Calculated properties

Formula, Symmetry, System, observed, Theory, Remark, Formation energy [eV/atom]
monoclinic Li2S2SiTe2Zn, C2, -, -, WC, -, -0.7
monoclinic SSe7Sn2Ti2, Cm, "freestanding sheet, number of layers: 1", -, r2SCAN, doubtful: it includes the strain energy of another functional's geometry, -0.8
monoclinic OsPd4Ru2, C2/m, -, -, PBEsol, -, 0.1
monoclinic Mo2NbSSe5, Cm, -, -, PET-OMAD-S (machine-learned potential), doubtful: it includes the strain energy of another functional's geometry, -0.8
hexagonal AlMg3Pt2Y3, P-62m, -, -, PET-OMAD-S (machine-learned potential), -, -0.7
monoclinic AuBiCaSe3, P21/m, -, -, r2SCAN, doubtful: it includes the strain energy of another functional's geometry, -0.8
orthorhombic La2PdRh2, Immm, -, -, HSE06, doubtful: it includes the strain energy of another functional's geometry, -0.9
NbCoTe2, P3m1, -, -, rVV10, -, -0.4
monoclinic As2Ga2In6PSb5, Cm, -, -, r2SCAN, -, -0.3
tetragonal Pd7Ti, I4/mmm, -, -, optB88-vdW, doubtful: it includes the strain energy of another functional's geometry, -0.4
tetragonal MgSc4Zr, P4/mmm, -, -, PET-MAD-S 1.6 (machine-learned potential), -, 0.0
tetragonal CuGa2PtSr, P4/nmm, -, -, PET-OMat-S (machine-learned potential), -, -0.6
tetragonal Ba2BiCu3O6, P4/mmm, -, -, r2SCAN+rVV10, -, -1.6
monoclinic As5Ga2In3, C2, -, -, r2SCAN, -, -0.4
tetragonal AsBi3F4Sr4Zn4, I4mm, -, -, r2SCAN+D3(BJ), doubtful: it includes the strain energy of another functional's geometry, -1.9
orthorhombic La4N4STe3Ti2, Amm2, -, -, PBEsol, -, -1.7
DyVO4, I41/amd, -, -, r2SCAN, -, -3.3
monoclinic Hf2O2TiZr, C2/m, -, -, AM05, doubtful: it includes the strain energy of another functional's geometry, -1.7
monoclinic CoNaNi2O6, C2/m, -, -, r2SCAN+rVV10, -, -1.3
trigonal AlBaHSn, P3m1, -, -, r2SCAN, -, -0.6
CrCo4Ga3, P4/mmm, -, -, optB88-vdW, doubtful: it includes the strain energy of another functional's geometry, -0.2
hexagonal CMgTi2, P63/mmc, -, -, PBEsol, -, -0.5
ilmenite-type MgO3Ti, -, -, "formation enthalpy -1570 kJ/mol (298 K, Kubaschewski's thermochemical tables)", MACE-MPA-0 (machine-learned potential), -, -3.1
Ag2Cu7, P-31m, -, -, r2SCAN, -, 0.1